Simulation summary

formula  symmetry  experiment  theory  volume [Å³/atom]
Ba4Sr5Ca3  P-1  -  r²SCAN  56
RaCaSn  Pnma  -  r²SCAN  40
tetragonal CeLaLi2O2Se2  #99  -  r²SCAN  19
orthorhombic Bi2Se2Te  #71  Bi2Se2Te (R-3m): volume 29.43 Å³/atom (diffraction)  r2SCAN+rVV10  33
Sr2MgAg3Ge4  P-4m2  -  r²SCAN  22
monoclinic Am2AtO2  #12  -  r²SCAN  23
Na4In3SbSe8  R-3m  -  r2SCAN+rVV10  24
rhombohedral lithium silver lanthanum chloride LiAg2LaCl6  #146  -  r2SCAN+rVV10  24
tetragonal strontium platinum zinc germanide Sr2Pt4Zn3Ge  #115  -  r²SCAN  20
tetragonal erbium nickel boride ErNiB4  #139  volume 9.97 Å³/atom (diffraction)  r²SCAN  10
Mg30NiCoO32  P4/mmm  -  r2SCAN+U  9
CoC2O4·4H2O  P-1  -  r2SCAN+U+rVV10  9
NbPt2Cu  Pmmn  -  r²SCAN  15
orthorhombic Y2PtSn4 intermetallic  #38  -  r²SCAN  25
cubic TaNbWMn intermetallic  #216  -  r²SCAN  16
tetragonal La2Rh3AuGa4 intermetallic  #115  -  r²SCAN  19
Na2H2P2O7·6H2O  C2/c  -  r2SCAN+rVV10  9
V6MoSi  Pm-3  -  r²SCAN  13
GeVSe3  P-1  -  r2SCAN+rVV10  23
triclinic C14H15NO6  #2  -  r2SCAN+rVV10  9
orthorhombic Sc2Rh5In intermetallic  #55  -  r²SCAN  16
rhombohedral Sc2Cr2Co15 intermetallic  #166  -  r²SCAN  12
tetragonal Sc2NiCu intermetallic  #123  -  r²SCAN  16
monoclinic niobium vanadium indium carbide Nb4V2In3C3  #15  -  r²SCAN  15